DFT results

According to DFT-PBEsol, the (010) surface of FeB-type LaSi (space group Pnma) (4.0 Å film) has an electron affinity of 2.42 eV.

At the MACE-MPA-0 (machine-learned potential) level, Ni₂SbTe₂ (space group P6₃/mmc) (remark: doubtful: it includes the strain energy of another functional's geometry) shows a formation enthalpy of -0.28 eV/atom.

According to rVV10, an isolated sheet of SnTiSe₄ (space group P2/m) (number of layers: 1) has an average nearest-neighbor distance of 2.636 Å, a distance between the outermost atomic planes of 3.205 Å, a unit-cell edge length a of 3.682 Å and a cell parameter along the b axis of 6.689 Å.

According to PET-OMat-S (machine-learned potential), the Ni₃Nb (100) surface (space group Pmmn) (t_film = 6.3 Å) has a surface energy σ of 2.23 J/m^2.

According to PET-OMat-S (machine-learned potential), Te_Sb in Ga₃PAsSb (space group P3m1) (1 out of 4) has a substitution energy of -0.21 eV.

According to PET-OMAD-S (machine-learned potential), the pyrite-type rhodium diselenide (001) surface (t_film = 9.1 Å) has a surface energy σ of 0.51 J/m^2.

At the DFT-PBE level, an isolated sheet of Zr₄Se₄TeS₃ (remark: doubtful: the cell and its end members may not have kept one structure) shows an enthalpy of mixing from the two-dimensional end members ZrSeTe and ZrSeS of the same structure type of 2.813 meV per atom.

At the DFT-r2SCAN level, the Ga₂In₃P₄As (010) surface (space group Imm2) (t_film = 6.1 Å) shows an electron affinity of 4.82 eV.

Experimentally, WO2 (P21/c) has a work function of 4.95 eV. At the DFT-PBEsol level, the (100) surface of rutile WO2 (space group P42/mnm) (12.5 Å film) shows a workfunction of 6.07 eV.

According to PBE+D3(BJ), BiSbSeTe₂ (space group R3m) has an average volume per atom of 30.4 Å^3/atom.

At the DFT-PBE level, the (10-11) surface of NbCo6Ge6 (space group P6/mmm) (11.2 Å film) shows an electronic DOS in a window of about ±0.2 eV centered on the Fermi energy of 0.719 states/eV per atom.

According to DFT-PBEsol, Al₄In₈P₁₀SbAs (space group Cm) has a calculated energy gap of 0.66 eV.

At the RPBE level, the (110) surface of PdNiAu2 (space group P4/mmm) (6.2 Å film) shows a workfunction of 4.76 eV.

According to DFT-r2SCAN, In_Cd in ZnCdS₂ (space group P4̄m2) (25% In doping) has a calculated widest DOS gap near the Fermi level E_F of 1.461 eV and a calculated energy gap between occupied and unoccupied states of 0.000 eV.

According to vdW-DF-C09, an isolated sheet of Sn₃S₄Se₂ (space group C2/m) (number of layers: 1) has a valence band maximum below the vacuum level of 6.34 eV.

According to DFT-HSE06, AlGaN₂ (space group R3̄m) has a calculated widest DOS gap near the Fermi level E_F of 3.446 eV and a calculated energy gap between occupied and unoccupied states of 3.446 eV.

As measured, Mo2Zr (Fd-3m) has a = 7.588 Å (C15). According to DFT-r2SCAN, C15 Mo₂Zr (space group Fd3̄m) has a unit-cell edge length a of 7.596 Å.

When CaSnO3 (Pnma) is measured, the shear modulus is 88 GPa (powder, ultrasonic interferometry). At the DFT-PBE level, cubic perovskite calcium tin oxide shows a modulus of rigidity (Hill average) of 82.04 GPa, an E_VRH of 207.7 GPa, an elastic stiffness coefficient c11 of 291.5 GPa, an elastic stiffness coefficient c12 of 76.25 GPa, an elastic stiffness coefficient c44 of 68.33 GPa and a ν_H of 0.266.

According to DFT (LDA), Al_Ge (site 3 of 3) in a sheet of GeAs (germanium monoarsenide) (16.7% Al doping) has a workfunction of 5.60 eV.

At the DFT-PBEsol level, a (11-20) film of LuB2 (about 10 Å thick, with Sc for the outermost Lu) shows an average nearest-neighbor distance of 2.011 Å, a distance between the outermost atomic planes of 8.047 Å and a distance from a substituent to the closest unsubstituted atom of the slab of 2.582 Å.

According to DFT (LDA), an isolated sheet of SnPb₅O₆ (space group Pm) (N = 2 layers) has a m_e* of 0.45 m_e.

According to DFT-PBE, the AgCo (112̄0) surface (space group R3̄m) (t_film = 4.1 Å) has an average nearest-neighbor distance of 2.500 Å, a z_max − z_min of the slab's atomic positions of 2.929 Å and a shortest interatomic distance of 2.125 Å.

According to DFT-PBE, an isolated sheet of BiSb₅Se₆Te₃ has a formation enthalpy of -0.21 eV/atom.

Experiment gives ZnTe (phase not stated) an ionisation energy of 5.76 eV (photothreshold). At the AM05 level, the wurtzite zinc telluride (112̄0) surface (t_film = 10.7 Å) shows a valence band maximum below the vacuum level of 5.21 eV.

According to DFT-PBEsol, the (111) surface of CrAu3 (space group Pm-3m) (9.3 Å film) has an average nearest-neighbor distance of 2.823 Å, a z_max − z_min of the slab's atomic positions of 7.044 Å and a shortest interatomic distance of 2.819 Å.

At the DFT-PBEsol level, the AlGa₃P₂As₂ (010) surface (space group Cm) (t_film = 7.9 Å) shows an average nearest-neighbor distance of 2.363 Å, a z_max − z_min of the slab's atomic positions of 6.611 Å and a shortest interatomic distance of 2.329 Å.

According to DFT (LDA), Cd₃Mg₃S₃Te₂Se (space group P31m) (remark: doubtful: it includes the strain energy of another functional's geometry) has a formation enthalpy of -0.80 eV/atom.

According to DFT-PBEsol, the ZnMgSe₂ (112̄0) surface (space group R3m) (t_film = 12.2 Å) has a valence band maximum below the vacuum level of 5.93 eV.

At the DFT-PBEsol level, the SnRh₂ (100) surface (space group Pnma) (t_film = 5.5 Å) shows an electronic DOS in a window of about ±0.2 eV centered on the Fermi energy of 1.286 states/eV per atom.

At the DFT-PBEsol level, the (110) surface of Ru2GaAl (space group P4/mmm) (4.2 Å film) shows a workfunction of 4.74 eV.

According to rev-vdW-DF2, neutral Wᵢ in WSeTe (space group Pm) (relative to the pure elements, supercell of 24 atoms) has a ΔE_f of 4.74 eV.

According to PET-OMAD-S (machine-learned potential), Zn₆SeSTe₄ (space group C222) has a modulus of rigidity (Hill average) of 25.26 GPa, an E_VRH of 65.63 GPa, a largest normal-mode wavenumber at the simulation cell's Brillouin-zone center of 269.2 cm-1, a ν_H of 0.299, a longitudinal sound speed in the polycrystalline material of 4.000 km s⁻¹ and a transverse sound velocity v_t of the polycrystalline aggregate of 2.141 km s⁻¹.